First-principles data

## CoFe, slab cut parallel to the (110) plane, ~12 Å thick, outermost Fe replaced by Ru
DFT-PBEsol results
calculated E_gap: 0.0 eV

## monoclinic indium germanate, (110) face, d_slab = 10.6 Å
HSE06@PBE results
calculated E_gap: 3.2 eV
measured: bulk In2Ge2O7 (C2/m): band gap 4.43 eV

## ZnCdP2O6 (R3)
HSE06@PBE results
calculated E_gap: 2.6 eV

## halite (sodium chloride), (110) face, d_slab = 8.1 Å
HSE06@PBE results
calculated E_gap: 5.6 eV
measured: bulk NaCl (Fm-3m): band gap 8.75 eV (at an uncertain temperature)

## cadmium oxide (CdO) (F-43m), (110) face, d_slab = 3.5 Å
DFT-r2SCAN results
calculated E_gap: 1.2 eV
measured: bulk CdO (rocksalt, Fm-3m): band gap 0.84 eV (300 K, indirect)

## BiSbTe3 (R3m), 2D sheet, N = 3 layers
r²SCAN+D4 results
calculated E_gap: 0.5 eV

## titanium orthosilicate (TiSiO4) (Pmc2_1)
DFT-r2SCAN results
calculated E_gap: 4.2 eV

## alpha-sodium disulfide (P-62m), (10-10) face, d_slab = 17.7 Å
DFT-PBEsol results
calculated E_gap: 0.3 eV

## K2Pt4Se3S3 (Cm)
DFT-PBE results
calculated E_gap: 1.0 eV

## alpha-GeSe (Pnma), sheet, 3 layers
DFT (LDA) results
calculated E_gap: 0.6 eV
measured: GeSe (Pnma): band gap 1.26 eV (nanostructure, 4 layers, diffuse reflectance)

## WSTe (R3m), 2D sheet, N = 2 layers
DFT-HSE06 results
calculated E_gap: 0.5 eV

## ScInN2 (R-3m)
DFT-HSE06 results
calculated E_gap: 3.1 eV

## RuIr (R-3m), (11-20) face, d_slab = 4.1 Å
DFT-PBEsol results
calculated E_gap: 0.0 eV

## tetragonal zircon bismuth vanadate (I4_1/amd), (110) face, d_slab = 7.7 Å
HSEsol results
calculated E_gap: 3.3 eV

## cubic perovskite barium titanate
DFT-HSE06 results
calculated E_gap: 3.2 eV
measured: band gap 3.41 eV (thermal gap from high-temperature equilibrium conductivity (above 600 C), conductivity minimum vs PO2)

## InAlSb2 (R3m), (11-20) face, d_slab = 4.5 Å
HSE06@PBE results
calculated E_gap: 1.8 eV